Calculations on Ag4PaF10 in I4/m with r2SCAN yield an atomic volume of 14.7 Å³/atom.
With r2SCAN, we obtain for MnGa4Al in I4/mcm an atomic volume of 16.6 Å³/atom.
Calculations on Mg5FeO6 in C2/m with r2SCAN+U yield an atomic volume of 9.5 Å³/atom.
Calculations on PuNb2O8 in C2/m with r2SCAN+U yield an atomic volume of 12.6 Å³/atom.
With r2SCAN, we obtain for Pd4Cu5Ag in P4/mmm an atomic volume of 13.4 Å³/atom.
Calculations on Cs3Tl(SO4)2 in P-3m1 with r2SCAN yield an atomic volume of 20.0 Å³/atom.
Calculations on Sr2Ag4Zn3Sn in P-4m2 with r2SCAN yield an atomic volume of 22.5 Å³/atom.
With r2SCAN, we obtain for Y5Mn2Bi in I4/mcm an atomic volume of 27.1 Å³/atom.
Calculations on K2NiVS4 in Fddd with r2SCAN+rVV10 yield an atomic volume of 23.7 Å³/atom.
With r2SCAN+rVV10, we obtain for Rb4Cd3SnCl12 in Im-3m an atomic volume of 29.0 Å³/atom.
With r2SCAN, we obtain for Cu3S2Cl2 in P2/m an atomic volume of 18.1 Å³/atom.
Experimentally, C6H10O3 (P-1) has a volume of 8.64 Å³/atom (153 K, diffraction). With r2SCAN+rVV10, we obtain for C6H10O3 in P-1 an atomic volume of 8.1 Å³/atom.
With r2SCAN, we obtain for ordered Zr0.5Ti0.5Pd7 in P4/mmm an atomic volume of 15.2 Å³/atom.
Calculations on Nb4AuIn in Cmmm with r2SCAN yield an atomic volume of 18.4 Å³/atom.
Calculations on LaAu3Ge in Cm with r2SCAN yield an atomic volume of 21.7 Å³/atom.
With r2SCAN, we obtain for Sc3GaO in C2/c an atomic volume of 17.8 Å³/atom.
With r2SCAN+rVV10, we obtain for NiRhTe4 in C2/m an atomic volume of 23.5 Å³/atom.
Calculations on MgV2O2F6 in P1 with r2SCAN+U yield an atomic volume of 13.5 Å³/atom.
Calculations on SrCaAgSn in F-43m with r2SCAN yield an atomic volume of 28.9 Å³/atom.
With r2SCAN+U, we obtain for Cu3MgV4O14 in P1 an atomic volume of 13.4 Å³/atom.
With r2SCAN+rVV10, we obtain for Ba3Ag2P4 in C2/m an atomic volume of 24.9 Å³/atom.
With r2SCAN, we obtain for Ra2AlH7 in C2/c an atomic volume of 15.3 Å³/atom.
With r2SCAN, we obtain for Mg3Pt12Ge in P4/mmm an atomic volume of 15.2 Å³/atom.
With r2SCAN, we obtain for La2Co3PdAs4 in P-4m2 an atomic volume of 17.5 Å³/atom.
With r2SCAN, we obtain for Y5Ni2 in C2/c an atomic volume of 25.7 Å³/atom.
With r2SCAN, we obtain for La4Pt3Sn in Pmm2 an atomic volume of 27.0 Å³/atom.
Calculations on CaHf3Zr2N6 in C2/m with r2SCAN yield an atomic volume of 12.1 Å³/atom.
Calculations on Ba2Sn2Sb2P in C2/m with r2SCAN+rVV10 yield an atomic volume of 32.9 Å³/atom.
With r2SCAN, we obtain for Zr2ZnGa2 in Fdd2 an atomic volume of 17.9 Å³/atom.
With r2SCAN, we obtain for La10MgTi7O30 in P3 an atomic volume of 12.4 Å³/atom.
Calculations on Ca3LaPt8 in R3m with r2SCAN yield an atomic volume of 19.0 Å³/atom.
Calculations on C14H14N2S3 in P-1 with r2SCAN+rVV10 yield an atomic volume of 10.4 Å³/atom.